Computed values

At the SevenNet-0 (machine-learned potential) level, Ag2Mg3SnZr2 [Fmmm, orthorhombic] (remark: without LO-TO splitting) shows a highest Γ-point phonon frequency of 249 cm^-1.

At the vdW-DF3-opt2 level, BiTiZr [P4/nmm, tetragonal] (remark: without LO-TO splitting) shows a highest Γ-point phonon frequency of 217 cm^-1.

At the MACE-MPA-0 (machine-learned potential) level, CuGa2Zr6 [P-62m, hexagonal] (remark: without LO-TO splitting) shows a highest Γ-point phonon frequency of 180 cm^-1.

According to r²SCAN+D3(BJ), C12H12N2Te2 [P-1, triclinic] (2 GPa) (remark: without LO-TO splitting) has a highest Γ-point phonon frequency of 3227 cm^-1.

According to WC, La3Mg4Y [P4/mmm, tetragonal] (remark: without LO-TO splitting) has a highest Γ-point phonon frequency of 220 cm^-1.

According to PET-OMat-S (machine-learned potential), AgNaVF6 [F-43m] (remark: without LO-TO splitting) has a highest Γ-point phonon frequency of 562 cm^-1.

At the PET-OMat-S+D3(BJ) (machine-learned potential) level, C2H6N10O2 [P-1, triclinic] (4 GPa) (remark: without LO-TO splitting) shows a highest Γ-point phonon frequency of 3050 cm^-1.

According to DFT (PBEsol), In2Ru8Sc5Zr [P2/m, monoclinic] (remark: without LO-TO splitting) has a highest Γ-point phonon frequency of 285 cm^-1.

At the PET-OMat-S (machine-learned potential) level, BInN2 [P3m1, trigonal] (remark: without LO-TO splitting) shows a highest Γ-point phonon frequency of 1126 cm^-1.

According to rev-vdW-DF2, Al2S4Te [C2/m, monoclinic] (remark: without LO-TO splitting) has a highest Γ-point phonon frequency of 519 cm^-1.

At the MACE-MPA-0+D3(BJ) (machine-learned potential) level, Mg4O8PbSi [P3m1, trigonal] (remark: without LO-TO splitting) shows a highest Γ-point phonon frequency of 867 cm^-1.

According to PET-OMat-S (machine-learned potential), Al5MoNiTi [Pmm2, orthorhombic] (remark: without LO-TO splitting) has a highest Γ-point phonon frequency of 388 cm^-1.

At the r2SCAN meta-GGA level, Co6GeNi [P-6m2, hexagonal] (remark: without LO-TO splitting) shows a highest Γ-point phonon frequency of 294 cm^-1.

According to MACE-MPA-0 (machine-learned potential), AgIr7 [Fm-3m, cubic] (remark: without LO-TO splitting) has a highest Γ-point phonon frequency of 203 cm^-1.

According to PET-OMat-S (machine-learned potential), Bi2La4LuSb2Zr3 [C2, monoclinic] (remark: without LO-TO splitting) has a highest Γ-point phonon frequency of 177 cm^-1.

According to MACE-MPA-0 (machine-learned potential), AlGa2PTe3 [Cm, monoclinic] (remark: without LO-TO splitting) has a highest Γ-point phonon frequency of 350 cm^-1.

At the HSE06 hybrid DFT level, Li4O5U [I4/m, tetragonal] (ε_biax = +2.25% in the (001) plane, all other strains zero) (remark: without LO-TO splitting) shows a highest Γ-point phonon frequency of 749 cm^-1.

At the rVV10 level, monoclinic benzene (C6H6) (remark: without LO-TO splitting) shows a highest Γ-point phonon frequency of 3111 cm^-1.

At the DFT (PBEsol) level, RhCu5 [R32] (remark: without LO-TO splitting) shows a highest Γ-point phonon frequency of 266 cm^-1.

According to SevenNet-0 (machine-learned potential), rutile-type manganese(II) fluoride (remark: without LO-TO splitting) has a highest Γ-point phonon frequency of 404 cm^-1. Experiment gives it a highest zone-centre phonon of 476 cm⁻¹ (polarized Raman scattering at room temperature).

According to PET-MAD-S 1.6 (machine-learned potential), Lu6Se5 [C2/m, monoclinic] (remark: without LO-TO splitting) has a highest Γ-point phonon frequency of 196 cm^-1.

At the PET-OMat-S (machine-learned potential) level, HgMg3Se2Te2 [Amm2, orthorhombic] (remark: without LO-TO splitting) shows a highest Γ-point phonon frequency of 281 cm^-1.

According to DFT (PBEsol), In2MgSe2Te2 [C2, monoclinic] (remark: without LO-TO splitting) has a highest Γ-point phonon frequency of 263 cm^-1.

According to rev-vdW-DF2, I2La2Pb [R-3m, rhombohedral] (remark: without LO-TO splitting) has a highest Γ-point phonon frequency of 141 cm^-1.